Simulation summary

* Nb4Cu3O14 (space group P21/c): r2SCAN meta-GGA (remark: the magnetic order is undecided) magnetization M 0.05 μ_B/atom
* TaPt2 (space group Pnma): r2SCAN meta-GGA volume 15.9 Å^3/atom [measured: TaPt2 (Cmcm): volume 15.90 Å³/atom (diffraction)]
* Y2MgGeO6 (space group P21/c): HSEsol volume 10.7 Å^3/atom
* Y2OsRh (space group Fm-3m), (111) surface: r2SCAN meta-GGA surface energy σ 1.69 J m-2
* Pd3NaAsP5 (space group C2/c): DFT (PBEsol) bulk modulus K 102 GPa
* BGO (BGO): r2SCAN+rVV10 modulus of rigidity 47 GPa, elastic modulus (E) 113 GPa
* Nd2B2C2TeSe (space group Aea2): r2SCAN+rVV10 formation energy per atom -0.98 eV/atom
* CdAg2GeSeS3 (space group Pc): r2SCAN meta-GGA crystallographic density D_x 5.02 g/cm^3, decomposition energy (negative if stable) 7 meV per atom, E_coh 3.18 eV/atom
* Ga2Si2O5 (space group Fm-3m): HSE06 hybrid DFT calculated E_g^dir 3.42 eV, calculated electronic band gap E_g with SOC included 3.42 eV, crystallographic density D_x 2.66 g/cm^3, decomposition energy (negative if stable) 172 meV per atom
* W3Mn2N5 (space group P-6m2): r2SCAN meta-GGA modulus of rigidity 128 GPa, elastic modulus (E) 332 GPa
* V3Ca3Sr2O13 (space group P1): r2SCAN+rVV10 crystallographic density D_x 3.74 g/cm^3, decomposition energy (negative if stable) 12 meV per atom, E_coh 6.05 eV/atom
* Pa3Si (space group Pm-3m): r2SCAN meta-GGA (remark: with spin-orbit coupling) decomposition energy (negative if stable) 41 meV per atom
* AlInCl4 (space group Pnma): HSEsol calculated electronic band gap 4.75 eV
* MgAcSi (space group P4/nmm): r2SCAN meta-GGA crystallographic density D_x 5.84 g/cm^3, decomposition energy (negative if stable) 11 meV per atom, E_coh 3.80 eV/atom, DOS at the Fermi level 0.28 per eV per atom
* InCsSe2 (space group C2/c): r2SCAN+rVV10 magnetization M 0.00 μ_B/atom
* Ni3In2Sn (space group Pmma): r2SCAN meta-GGA formation energy per atom -0.24 eV/atom
* Bi2Ca2O7 (space group Imma), (110)-oriented surface: r2SCAN meta-GGA (remark: may be polar) surface energy σ 1.01 J m-2
* Al2Ge2O7 (space group P21/c): r2SCAN meta-GGA volume 11.4 Å^3/atom [measured: Al2Ge2O7 (C2/c): volume 11.39 Å³/atom (diffraction)]
* Sn23Sr7Sb2O32 (space group P1): HSEsol volume 17.8 Å^3/atom
* TaBa3F11 (space group Fmmm): HSE06 hybrid DFT calculated E_g^dir 7.01 eV
* K2SrAl4Si4 (space group I4/mmm): r2SCAN+rVV10 magnetization M 0.00 μ_B/atom
* Ta5SeS (space group I4mm): r2SCAN+D4 bulk modulus K 88 GPa
* GaLuSr3O6 (space group R-3c), (21-31)-oriented surface: r2SCAN meta-GGA (remark: may be polar) surface energy σ 1.33 J m-2
* Al7Pd16Th6 (space group Fm-3m): r2SCAN meta-GGA calculated electronic band gap 0.00 eV